Within HSE06, Hf3Zr5Au8In4 (Amm2) is found to have an E_f of -0.55 eV per atom.
Within r²SCAN, N substituting for C (next to 6 Ti) in Ti2W2AlC3 (P-6m2) (16.7% N) is found to have a unit-cell edge length a of 3.042 angstrom, a c-axis lattice parameter of 23.62 angstrom, a mean dopant-site bond length (CN = 6) of 2.112 angstrom and a volume change per atom of -0.707 %.
A neutral Te-on-Mo antisite (site 3 of 3) in TaMo3Se4Te4 (Cm) (24-atom cell) was studied in r²SCAN, where its density of states within about 0.4 eV of the Fermi energy equals 0.215 states/eV per atom.
Within PBEsol, the (100) surface of Li2AgAsS4 (I-42m) (11.1 Å film) is found to have an EA of 4.47 eV.
A (010) slab of barite-type KBF4 (8.2 Å thick film) was studied in HSE06, where its average distance from each atom to its closest neighbor equals 1.608 angstrom, its slab thickness d between the centres of the outermost atoms equals 7.719 angstrom and its shortest interatomic distance equals 1.381 angstrom.
Neutral antisite Ti on the Nb sublattice in trigonal Ti5NbC3N3 (P3m1, #156) (48-site supercell, all Δμ = 0 relative to the elemental phases) was studied in r²SCAN, where its E_form equals -1.29 eV.
Within LDA, monoclinic HfS2Cl2 (C2/m, #12) is found to have a calculated direct band gap of 1.597 eV.
Within r²SCAN, a (11-20) slab of trigonal KNaPH (P3m1, #156) (12.4 Å thick film) is found to have a valence band maximum below the vacuum level of 2.86 eV.
A substitutional Ir impurity at the Ga site (site 1 of 2) in epsilon-GaSe (site fraction 1/16) was studied in MGGAC, where its calculated largest eigenvalue gap in the neighborhood of the Fermi level equals 0.412 eV and its calculated E_gap (HOMO-LUMO) equals 0.000 eV. As measured, undoped GaSe (layered bulk, P-6m2) has a band gap of 2.1 eV (photoluminescence).
Within PBEsol, a (010) slab of monoclinic Ba2CN2I2 (C2/m, #12) (11.9 Å thick film) is found to have a surface energy of 0.27 J/m2.
Within r²SCAN, a substitutional Hf impurity at the Al site in monoclinic AlNbO4 (x_Hf = 25%) is found to have a total spin moment ms of the cell of 1 μ_B.
The (110) surface of Ti4FeRh (P4/mmm) (8.5 Å film) was studied in r²SCAN, where its average distance from each atom to its closest neighbor equals 2.504 angstrom, its slab thickness d between the centres of the outermost atoms equals 6.397 angstrom and its shortest interatomic distance equals 2.402 angstrom.